Computed values

## hexagonal tantalum arsenide (P6̄m2), -1.5% equibiaxial strain in (0001)
optB88-vdW results
average volume per atom: 17.5 Å³ per atom

## monoclinic Fe₅Pt₂Ni₃ (P2/m)
DFT-PBEsol results
average volume per atom: 11.9 Å³ per atom

## defect chalcopyrite CdIn2Te4 (I-4)
DFT-PBEsol results
average volume per atom: 34.2 Å³ per atom
measured: volume 34.10 Å³/atom (diffraction)

## rhombohedral Ta₃V₈W (R3m), -1.2% equibiaxial strain in (0001)
PET-OMat-S (machine-learned potential) results
average volume per atom: 14.8 Å³ per atom